DFT results

crystal & symmetry & case & measured & theory & remark & result \\
\hline
Zr3MoC4 & C2/m & +3% uniaxial strain along [001] & - & PBEsol & - & mean atomic volume 12.2 A^3/atom \\
Ge$_{6}$S$_{3}$Se$_{2}$Te & P2/m & - & - & PET-OMat-S (machine-learned potential) & without LO-TO splitting & highest optical phonon frequency at Γ 218 1/cm \\
GeSiN$_{2}$ & P3m1 & - & - & LDA & - & calculated E$_{g}$ 1.42 eV \\
ZrTiSi$_{4}$ & F222 & ε_[010] = -0.8%, uniaxial & - & PET-OMat-S (machine-learned potential) & - & mean atomic volume 15.4 A^3/atom \\
SrCaO$_{2}$ & R$\bar{3}$m & under 4 GPa & - & r2SCAN & - & lowest zone-centre optic mode frequency (negative when imaginary) 150.9 1/cm \\
rock salt vanadium(IV) carbide & Fm$\bar{3}$m & under biaxial strain of +2% in the (001) plane & unstrained VC (Fm-3m): volume = 9.14 Å³/atom (diffraction) & r2SCAN & - & mean atomic volume 9.2 A^3/atom \\
4H-barium manganese trioxide & P6$_{3}$/mmc & - & a = 5.669, c = 9.375 Å (β, hexagonal, X-ray diffraction); BaMnO3 (β, hexagonal, P63/mmc): density = 6.07 g/cm³ (pycnometry) & PBEsol & not the ground state & cell length a 5.616 Å; lattice constant c 9.183 Å; calculated density 6.363 g/cm³; average nearest-neighbor distance 2.089 Å; shortest Mn–neighbor distance in the first coordination shell 1.899 Å; longest Mn–neighbour distance in the first coordination sphere 1.924 Å \\
BiF3 & Pnma & -4.5% biaxial strain in the (001) plane & unstrained BiF3 (Fm-3m): volume = 12.09 Å³/atom (295 K, diffraction) & PBE & - & mean atomic volume 14.7 A^3/atom \\
Hf$_{3}$TiO$_{8}$ & P$\bar{4}$m2 & under 12 GPa & - & PBE & - & mean atomic volume 10.3 A^3/atom \\
Mg$_{2}$ZnO$_{3}$ & P$\bar{3}$m1 & under uniaxial strain of -1.5% in the [0001] direction, other dimensions fixed & - & r2SCAN & without LO-TO splitting & highest optical phonon frequency at Γ 644 1/cm \\
tungsten sulfide selenide & - & sheet, ε = +2.25% along the shortest lattice translation, zero transverse strain & - & LAK & - & conduction-band effective mass 0.30 m_0 \\
Sr$_{3}$HfTi$_{2}$O$_{9}$ & P4/mmm & under 8 GPa & - & r2SCAN0 & - & calculated E$_{g}$ 4.42 eV \\